First-principles data

DFT-PBEsol gives ZnBaCO3F2 [P6_3/m, no. 176] (+3% biaxial strain in the (10-10) plane) a volume of 12.9 Å³ per atom. In the lab, unstrained ZnBaCO3F2 (P63/m) shows a volume of 12.56 Å³/atom (diffraction).
DFT-PBEsol gives ordered Sn0.375Ge0.625 [Pm, no. 6] (-0.5% biaxial strain in the (001) plane) a volume of 27.1 Å³ per atom.
GFN1-xTB (tight binding) predicts that Ge4Si3 [R3m] (-1.2% biaxial strain in the (0001) plane) has a volume of 22.9 Å³ per atom.
DFT-PBE predicts that Ga5InP5Sb [P3m1, no. 156] has a volume of 23.6 Å³ per atom.
PET-MAD-S 1.6 (machine-learned potential) gives CrTiN2 [P-3m1, no. 164] (at 15 GPa) a volume of 8.5 Å³ per atom.
DFT-PBEsol gives LuLaS3 [C2/m, no. 12] a volume of 23.7 Å³ per atom.
PBE+D3 predicts that BiSbSe3 [R3m, no. 160] has a volume of 28.2 Å³ per atom.
DFT-PBE predicts that Cs [Im-3m] has a volume of 117.0 Å³ per atom. When it is measured, the volume is 111.66 Å³/atom (78 K, diffraction).
rigid-ion Morse (force field) gives CoZn5O6 [P3m1] a volume of 11.7 Å³ per atom.
SevenNet-l3i5 (machine-learned potential) predicts that ordered Ba0.5Sr0.5RuO3 [P4/mmm, no. 123] (-1.5% biaxial strain in the (001) plane) has a volume of 12.8 Å³ per atom.
DFT-PBEsol gives Ta2O5 [Cmmm, no. 65] (-1% biaxial strain in the (010) plane) a volume of 13.6 Å³ per atom. Measurements on unstrained Ta2O5 (Pmmm) find a volume of 12.73 Å³/atom (diffraction).
DFT-PBEsol predicts that ordered Cd0.25Hg0.75Se [P-43m, no. 215] has a volume of 28.8 Å³ per atom.
PET-OMat-S (machine-learned potential) predicts that ZrSn3Se8 [R-3m] has a volume of 27.8 Å³ per atom.
vdW-DF-cx gives ordered Sc0.5Al0.5N [R-3m, no. 166] a volume of 9.9 Å³ per atom.
PET-MAD-S 1.6 (machine-learned potential) gives ordered KCl0.75Br0.25 [Pmmm, no. 47] (-2.4% biaxial strain in the (010) plane) a volume of 27.1 Å³ per atom.
DFT-PBE predicts that PbCd2Te3 [Imm2] has a volume of 40.6 Å³ per atom.